Calculated properties

Nb4AlC2 (space group Cmcm), Ga substituting for Al, 1 in 4
functional: r2SCAN
unit cell dimension a: 3.292 Å
b: 10.58 Å
unit-cell parameter c: 11.27 Å
mean dopant-site bond length (CN = 6): 2.654 Å
atomic volume change ΔΩ/Ω_0: -0.159 %

tetragonal LaVO₄
functional: r2SCAN
unit cell dimension a: 7.467 Å
unit-cell parameter c: 6.543 Å
expt.: a = 7.458, c = 6.542 Å (X-ray diffraction)